Computed values

| formula | symmetry | system | observed | theory | result |
|---|---|---|---|---|---|
| BaSrSn | P4/nmm | - | - | DFT-PBEsol | conduction-band effective mass 0.64 m0 |
| Ca4PbTe5 | I4/mmm | at p = 2 GPa | - | DFT-r2SCAN | cell volume per atom 32 Å^3/atom |
| dititanium nitride | P-3m1 | [11-20]–[1-100] shear strain: +2.4% | - | HSE03 | DOS near EF (about ±0.2 eV) 0.767 states/eV per atom; Fermi-surface average of vF 2.799 10⁵ m/s; strain energy per atom 3.800 meV atom⁻¹; τ 4.102 GPa |
| Hg5S4Se | I4/mmm | on the lattice of Pb5S4Se | - | BEEF-vdW | DOS near EF (about ±0.2 eV) 0.791 states/eV per atom |
| AlGaNP | P1 | +2.25% [100] uniaxial strain | - | DFT-PBEsol | cell volume per atom 15 Å^3/atom |
| distrontium cuprate | Immm | - | - | DFT-r2SCAN | longest center-to-vertex distance in the Cu coordination polyhedron 1.964 Å |
| dicalcium germanide | Fm-3m | (001) plane strained biaxially by -0.75% | - | DFT-r2SCAN | crystallographic density Dx 2.776 g/cm³; mean NN distance 3.096 Å; minimum distance from Ge to its nearest neighbors 3.096 Å; longest center-to-vertex distance in the Ge coordination polyhedron 3.096 Å; lattice strain Δd/d0 of the (001) planes 0.238 % |
| In3AlAs2Sb2 | Pmm2 | +1% [010] uniaxial strain | - | GW (G₀W₀@r2SCAN) | calculated minimum direct band gap 0.464 eV |
| Hf2Mo | Cmcm | using the Ta2Mo cell parameters | - | DFT-r2SCAN | DOS near EF (about ±0.2 eV) 1.098 states/eV per atom |
| NbIr3 | Pm-3m | (001) plane strained biaxially by +1.5% | - | DFT-r2SCAN | lowest Γ-point phonon frequency excluding acoustic modes (imaginary reported as negative) 123.2 1/cm |
| TiTaWAg | P4mm | - | - | DFT-PBEsol | ρ0λ averaged over transport directions 9.197 10⁻¹⁶ Ω m²; basal-plane ρλ 9.807 10⁻¹⁶ Ω m²; c-axis resistivity scaling figure of merit (ρ0λ) 8.180 10⁻¹⁶ Ω m²; isotropic Poisson ratio (VRH) 0.368; longitudinal sound speed in the polycrystalline material 4.342 km s⁻¹; transverse acoustic velocity vT in polycrystalline form 1.984 km s⁻¹ |
| hexagonal close-packed iridium | - | - | Ir (Fm-3m): Young's modulus 528 GPa; Ir (fcc, Fm-3m): shear modulus 210 GPa | PET-OMAD-S (machine-learned potential) | Voigt–Reuss–Hill shear modulus 178.5 GPa; isotropic Young's modulus in the Voigt–Reuss–Hill (VRH) scheme 459.8 GPa; C11 672.9 GPa; C12 195.3 GPa; C13 226.4 GPa; C33 609.1 GPa |